Computed values

Al17 Co21 Pd1 Te2 (space group P3m1) was studied in r2SCAN, where its volume per atom equals 12.6 A^3/atom.

Within PBEsol, Nb14BeAl6C7 (space group P63/m) is found to have a volume per atom of 14.2 A^3/atom.

C1 Mn6 Sn2 (space group Fm-3m) was studied in r2SCAN, where its volume per atom equals 14.8 A^3/atom.

As4 Sc3 Ti1 (space group P63/mmc) was studied in r2SCAN, where its volume per atom equals 19.7 A^3/atom.

Within r2SCAN, Be2 N4 Si1 Sn1 (space group Pc) is found to have a volume per atom of 9.6 A^3/atom.

Ca3 O1 Si1 (space group R-3m) was studied in HSE06, where its volume per atom equals 21.1 A^3/atom. As measured, Ca3 O1 Si1 (Pnma) has a volume of 20.98 Å³/atom (diffraction).

Mg2 Rh1 Si1 (space group P63/mmc) was studied in r2SCAN, where its volume per atom equals 16.6 A^3/atom.

Ni1 Pd1 Ta1 (space group P4/nmm) was studied in OFR2, where its volume per atom equals 14.2 A^3/atom.

Within optB86b-vdW, NbTe2 (space group Cmcm) is found to have a volume per atom of 26.0 A^3/atom. In the lab, NbTe2 (C2/m) shows a volume of 26.20 Å³/atom (diffraction).

Ge2 Pd1 Tm5 (space group Cmcm) was studied in r2SCAN, where its volume per atom equals 23.6 A^3/atom.

C2 Sc3 (space group Fddd) was studied in r2SCAN, where its volume per atom equals 15.9 A^3/atom.

Mg1 Mn4 N5 (space group P1) was studied in r2SCAN, where its volume per atom equals 11.1 A^3/atom.

Al2 Cu3 Y1 (space group P6/mmm) was studied in r2SCAN, where its volume per atom equals 15.7 A^3/atom.

Al2 O6 Te1 (space group Pnma) was studied in r2SCAN, where its volume per atom equals 9.8 A^3/atom.

Within r2SCAN, A-type yttrium sesquioxide (space group P-3m1) (no spin) is found to have a volume per atom of 13.5 A^3/atom. Measurements on Y2O3 (Ia-3) find a volume of 14.87 Å³/atom (diffraction).

Within HSEsol, Hf5 I36 Mg6 Pt1 (space group P321) is found to have a volume per atom of 38.4 A^3/atom.

Ba1 Ca4 Ru8 Si8 Sr1 (space group P-42m) was studied in r2SCAN, where its volume per atom equals 19.1 A^3/atom.

Tl4Sr8AlNb10ReO40 (space group P4/m) was studied in r2SCANh, where its volume per atom equals 14.4 A^3/atom.

Nb1 O16 Tl2 V5 (space group P21/m) was studied in r2SCAN, where its volume per atom equals 14.6 A^3/atom.

N6 Sc1 W3 (space group P63/mcm) was studied in r2SCAN, where its volume per atom equals 11.9 A^3/atom.

Cu2 Ni2 O6 Te1 (space group C2/m) was studied in r2SCAN+U, where its volume per atom equals 12.6 A^3/atom.

Within HSE06+D3, CdI2-type SiS2 (space group P-3m1) is found to have a volume per atom of 17.2 A^3/atom. Measurements on SiS2 (I-42d) find a volume of 21.34 Å³/atom (diffraction).

Within r2SCAN, C9 Gd1 Hf16 N36 V1 (space group Cm) is found to have a volume per atom of 12.4 A^3/atom.

Within HSEsol, Ge3 O12 Te2 (space group P21/c) is found to have a volume per atom of 13.2 A^3/atom.